First-principles data

PtS₄Sn (P2/m) / PBE+D3(BJ) / electron band mass 0.47 m0
O₃Sc₂(11-20) slab (R-3), t_film = 5.4 Å / DFT-PBE / VBM depth below vacuum 5.60 eV
Mo₃W(110) slab (P4/mmm), t_film = 6.7 Å / PET-OMat-S (machine-learned potential) / γ_surf 2.93 J/m2
MnPtSb (F-43m), (110) surface, 6.6 Å film / DFT-r2SCAN / vacuum work function 4.64 eV
B₂GaN₃ (Imm2), S substitutional on N (3-fold site), 1-in-15 replacement / DFT-r2SCAN / a-axis lattice constant 2.771 Å / lattice constant b 8.350 Å / lattice constant c 4.067 Å / mean dopant–neighbour distance over the 3 closest atoms 1.938 Å / relative variation of the volume per atom 5.101 %
LiNiO₂(001) slab (I4₁/amd), t_film = 4.2 Å / DFT-PBE / vacuum work function 5.40 eV
CoTi, slab model of the (110) surface, ~8 Å thick, outermost Ti replaced by Pt / DFT (LDA) / magnetic moment 0.48 μB/atom
As₂AuK₅ (P6₃/mmc) / revPBE / cell volume per atom 37.3 Å³ per atom; vs lab value: volume = 34.15 Å³/atom (diffraction)
TaW2Mo2 (C2/m), (100) surface, 12.9 Å film / DFT-PBEsol / vacuum work function 4.42 eV
rock-salt SnSe (Fm-3m), (001) surface, 6.0 Å film / DFT-HSE06 / VBM depth below vacuum 4.44 eV; vs lab value: SnSe (orthorhombic (GeS-type, Pnma)): ionisation energy = 4.92 eV ((100) face, XPS secondary cut-off)
TiBr3, sheet / DFT-PBE (remark: doubtful) / density of states within about 0.4 eV of the Fermi energy 0.765 states/eV per atom / spin polarisation near the Fermi level 98.23 %
S₆Sn₂Ti (C2/m), atomically thin sheet, 1 ML / AM05 / VBM depth below vacuum 6.28 eV
rutile WO2 (P42/mnm), (001) surface, 4.1 Å film / PET-OMAD-S (machine-learned potential) / γ_surf 2.00 J/m2
AsGaNi₂(100) slab (Pmn2₁), t_film = 10.4 Å / vdW-DF2 (remark: doubtful: it includes the strain energy of another functional's geometry) / γ_surf 0.91 J/m2
breithauptite (NiSb), (10-10)-oriented surface, t_film = 13.6 Å / DFT-PBEsol / mean NN distance 2.529 Å / film thickness measured between the outermost atomic centers 12.19 Å / separation of the closest pair of atoms 2.484 Å
Pb2Sn4Se3Te3 (P2/m) / DFT-PBEsol / a-axis lattice constant 7.503 Å / lattice constant b 4.353 Å / lattice constant c 10.70 Å